{"compound": "TiSiC2", "space_group": "P-4m2", "method": "DFT (LDA)", "hole mass (harmonic mean over directions) [m_e]": 1.152, "shear modulus (Hill average) [GPa]": 58.41, "Young's modulus (Hill average) [GPa]": 159.6, "elastic constant C11 [GPa]": 373.4, "elastic constant C12 [GPa]": 72.77}
{"compound": "rocksalt silver monochloride", "space_group": "Fm-3m", "system": "external pressure of 6 GPa", "method": "PBE+D3(BJ)", "hole mass (harmonic mean over directions) [m_e]": 0.613}
{"compound": "NaCl-type caesium bromide", "method": "DFT-r2SCAN", "remark": "doubtful", "hole mass (harmonic mean over directions) [m_e]": 1.480}
{"compound": "zincblende aluminum monophosphide", "system": "biaxially strained by +1% in the (001) plane", "method": "revPBE+D3", "hole mass (harmonic mean over directions) [m_e]": 0.343, "energy relative to the unstrained cell [meV/atom]": 1.609, "mean in-plane stress, positive in tension [GPa]": 1.227}
{"compound": "zinc-blende BP", "space_group": "F-43m", "system": "at 10 GPa", "method": "DFT-PBE", "hole mass (harmonic mean over directions) [m_e]": 0.282, "shear modulus (Hill average) [GPa]": 175.0, "Young's modulus (Hill average) [GPa]": 405.8, "elastic constant C11 [GPa]": 384.5, "elastic constant C12 [GPa]": 105.5, "experiment": "BP (F-43m) at ambient pressure: shear modulus 157 GPa (polycrystal, derived from nanoindentation modulus and X-ray bulk modulus), Young's modulus 362 GPa (polycrystal, nanoindentation), C12 100 GPa (293 K); BP (cubic, F-43m) at ambient pressure: C11 315 GPa (single crystal, 298 K)"}
{"compound": "InAlSb2", "space_group": "P3m1", "method": "RPBE", "hole mass (harmonic mean over directions) [m_e]": 0.110}
{"compound": "SiGeO4", "space_group": "Cmmm", "method": "DFT (LDA)", "hole mass (harmonic mean over directions) [m_e]": 1.265}
{"compound": "In2AlP2Sb", "space_group": "I-4m2", "method": "DFT-PBEsol", "hole mass (harmonic mean over directions) [m_e]": 0.117, "shear modulus (Hill average) [GPa]": 28.47, "Young's modulus (Hill average) [GPa]": 74.12, "elastic constant C11 [GPa]": 112.4, "elastic constant C12 [GPa]": 30.47}
{"compound": "SnSiO4", "space_group": "Cmmm", "method": "DFT-PBEsol", "hole mass (harmonic mean over directions) [m_e]": 1.375, "shear modulus (Hill average) [GPa]": 129.1, "Young's modulus (Hill average) [GPa]": 328.5, "Poisson's ratio (Hill average)": 0.273, "longitudinal speed of sound in a polycrystal [km/s]": 8.384}
{"compound": "red copper oxide", "space_group": "Pn-3m", "system": "external pressure of 8 GPa", "method": "DFT (LDA)", "hole mass (harmonic mean over directions) [m_e]": 0.311, "experiment": "Cu2O (cuprite, Pn-3m) at ambient pressure: hole mass 0.575 m_e (time-resolved cyclotron resonance)"}
{"compound": "β-cristobalite-type germanium(IV) oxide", "space_group": "I-42d", "method": "mBJ", "remark": "doubtful", "hole mass (harmonic mean over directions) [m_e]": 3.810}
{"compound": "MgZn3O4", "space_group": "P-43m", "method": "PBE+D3(BJ)", "hole mass (harmonic mean over directions) [m_e]": 0.627}